First-principles data

compound, space group, system, method, remark, calculated least direct gap [eV], experiment
LiZnP, F-43m, on the r2SCAN structure, G0W0 from HSE06, -, 2.85, -
galena (PbS), Fm-3m, on the r2SCAN+rVV10 structure, r²SCANh, -, 0.96, "smallest direct gap 0.41 eV (rocksalt, 300 K, direct)"
Pb3O4, P42/mbc, -, HSE06, -, 2.23, -
double perovskite Ba2CoWO6, -, -, PBE, -, 0.46, -
Pb7Bi4Se13, "C2/m, monoclinic", on the r2SCAN+rVV10 structure, B3LYP, -, 1.41, band gap 0.29 eV (monoclinic)
LiNb3O8, "P21/c, monoclinic", -, r²SCAN+D4, -, 3.67, "band gap 3.76 eV (powder, diffuse reflectance)"
InF3, "R-3c, rhombohedral", -, HSE06+D3, -, 6.51, band gap 8.2 eV
MgCr2O4, Cmcm, -, B3LYP, -, 4.32, "MgCr2O4 (Fd-3m): optical gap 1.95 eV (nanostructure, diffuse reflectance)"
bixbyite-type Tm2S3, -, on the r2SCAN structure, an optimally tuned hybrid, 4f levels left out, 3.80, -
kesterite Cu2ZnGeS4, -, -, r²SCAN-L, -, 0.77, "band gap 2.11 eV (10 K, optical transmission)"
rock-salt YN, Fm-3m, on the r2SCAN structure, QSGW with the vertex, -, 2.02, "smallest direct gap 1.45 eV (powder, optical absorption edge)"
orthorhombic GeS, Pnma, on the r2SCAN+rVV10 structure, mTASK, -, 1.82, "smallest direct gap 1.6 eV (single crystal, room-temperature absorption)"
rocksalt PbTe, "Fm-3m, cubic", on the r2SCAN+rVV10 structure, evGW0, -, 1.28, "smallest direct gap 0.32 eV (rocksalt, 300 K, direct)"
NbS2Cl2, "C2/m, monoclinic", on the r2SCAN+rVV10 structure, evGW0, -, 3.03, -
Bi2O2Se, "I4/mmm, tetragonal", on the r2SCAN structure, G0W0 from r²SCAN, -, 2.14, -
double perovskite Cs2NaFeCl6, "Fm-3m, cubic", on the r2SCAN+U+rVV10 structure, r²SCAN0, -, 4.34, band gap 2.07 eV
MgS, F-43m, -, HSE06, -, 4.53, -
LaVI5O16, "P21/c, monoclinic", -, r²SCANh, -, 2.96, -
B2 CsI, -, -, HSE06+D3, -, 5.14, band gap 6.2 eV
alpha-WCl6, -, -, HSE06, -, 2.99, -
rhombohedral SbI3, R-3, on the r2SCAN+rVV10 structure, HSE06, -, 2.61, band gap 2.3 eV
CsGeB3O7, "Pna21, orthorhombic", on the r2SCAN structure, DD-RSH-CAM with spin-orbit coupling, -, 9.65, band gap 5.76 eV
cubic Y2O3, -, on the r2SCAN structure, r²SCAN0, -, 6.71, band gap 5.6 eV (approximate value)
cotunnite-type SrH2, "Pnma, orthorhombic", -, r²SCAN+D3, -, 4.36, -